DFT results

Al3CoNi (R3m), (0001) plane strained biaxially by -2% / PET-OMat-S (machine-learned potential) / volume per atom: 13.4 Å3/atom
O9Pb3Ti2Zr (Pmm2), (010) plane strained biaxially by +1% / vdW-DF-C09 / volume per atom: 13.4 Å3/atom
trigonal Te / DFT-PBEsol / volume per atom: 31.7 Å3/atom [measured: volume 34.00 Å³/atom (diffraction)]
GePb3Sn2 (I-4m2), 3 GPa / SevenNet-0 (machine-learned potential) / volume per atom: 35.9 Å3/atom
CCaO3 (Pnma), (001) plane strained biaxially by +1.6% / SevenNet-0+D3(BJ) (machine-learned potential) / volume per atom: 12.6 Å3/atom [measured: unstrained CCaO3 (Pnma): volume 12.52 Å³/atom (diffraction)]
zinc-blende NNb (F-43m) / PW91 / volume per atom: 13.5 Å3/atom [measured: NNb (Fm-3m): volume 10.47 Å³/atom (diffraction)]
PbFCl-type BaBrF, uniaxial strain ε = +1.2% along [110] / PET-OMat-S (machine-learned potential) / volume per atom: 26.6 Å3/atom [measured: unstrained BaBrF (P4/nmm): volume 25.20 Å³/atom (diffraction)]
Ge2O6SnTi (P4mm) / WC / volume per atom: 12.9 Å3/atom
Ba2FN (P-3m1) / DFT-PBE / volume per atom: 22.8 Å3/atom
MgLa6In (P4/mmm) / DFT-PBEsol / volume per atom: 31.1 Å3/atom
Ru2Rh (Cmcm), -2.4% uniaxial strain along [100] / PET-OMat-S (machine-learned potential) / volume per atom: 13.7 Å3/atom
BN (P-6m2) / r²SCAN+rVV10 / volume per atom: 8.7 Å3/atom [measured: BN (F-43m): volume 5.91 Å³/atom (diffraction)]
Pb5SSe4 (I4/mmm) / DFT-PBEsol / volume per atom: 27.9 Å3/atom
Li6MnCl8 (Fm-3m) / RPBE / volume per atom: 20.1 Å3/atom
CMo2 (Pbcn), (001) plane strained biaxially by +3% / DFT-PBEsol / volume per atom: 12.6 Å3/atom
BiSb (P21/m), uniaxial strain ε = -3% along [001] / DFT-PBE / volume per atom: 33.9 Å3/atom
Al2Ru (Fm-3m) / DFT-PBE / volume per atom: 16.9 Å3/atom
CCr2N (P4/mmm) / DFT-r2SCAN (remark: not the ground state; doubtful) / volume per atom: 9.0 Å3/atom
GaSe (F-43m) / vdW-DF-C09 / volume per atom: 29.2 Å3/atom [measured: GaSe (P63/mmc): volume 24.24 Å³/atom (diffraction)]
BaHfO6PbSr (F-43m) / DFT-PBEsol / volume per atom: 14.7 Å3/atom
CuNa2P (Cmcm), uniaxial strain ε = +2.4% along [100] / PET-MAD-S 1.6 (machine-learned potential) / volume per atom: 19.7 Å3/atom [measured: unstrained CuNa2P (Cmcm): volume 20.05 Å³/atom (diffraction)]
Al5Rh (Amm2) / DFT-PBEsol / volume per atom: 15.1 Å3/atom
K2O6SbTa (Fm-3m) / SevenNet-l3i5 (machine-learned potential) / volume per atom: 13.0 Å3/atom
Fe6Ge2O9Pt (I-42m) / PBE+U / volume per atom: 13.8 Å3/atom
Al2LuO6Y (P4/mmm), 20 GPa / DFT-PBEsol / volume per atom: 9.2 Å3/atom
NbSe3TeTi (P3m1), (0001) plane strained biaxially by -1.5% / r²SCAN+rVV10 / volume per atom: 22.8 Å3/atom
B4Cr (Immm) / WC / volume per atom: 7.3 Å3/atom [measured: volume 7.48 Å³/atom (293 K, diffraction)]
GaNi2PTi2 (R3m) / revPBE+U / volume per atom: 14.4 Å3/atom
rock-salt BiY (Fm-3m) / AM05 / volume per atom: 30.4 Å3/atom
GeSb2SeTe3 (Imm2) / DFT-PBEsol / volume per atom: 30.1 Å3/atom
ordered Al0.75Ga0.25N (Pm-3m), 4 GPa / PET-OMat-S (machine-learned potential) / volume per atom: 8.6 Å3/atom
MgS (P3m1), -1% biaxial strain in the (0001) plane / DFT-PBE / volume per atom: 22.8 Å3/atom [measured: unstrained MgS (Fm-3m): volume 17.61 Å³/atom (diffraction)]